{"compound": "NiCuAl", "space_group": "F-43m", "system": "cell parameters taken from PtCuAl", "method": "GGA-PBE", "net spin moment [μB per atom]": 0.00}
{"compound": "MgSnCd2O4", "space_group": "C2/m", "system": "under 12 GPa", "method": "GGA-PBEsol", "remark": "doubtful: the gap is so narrow that the bands may be crossed or inverted", "computed bandgap energy [eV]": 0.10}
{"compound": "fluorite-type PtAl2", "space_group": "Fm-3m", "experiment": "volume 17.20 Å³/atom (diffraction)", "method": "RPBE", "volume per atom [Å3/atom]": 17.9}
{"compound": "CdZnTe2", "space_group": "R3m", "system": "+2% (0001) biaxial strain", "method": "GGA-PBE", "hole effective mass (harmonic mean over directions) [m0]": 0.568, "total energy per atom referenced to zero strain [meV atom⁻¹]": 5.570, "mean in-plane stress (negative in compression) [GPa]": 1.347}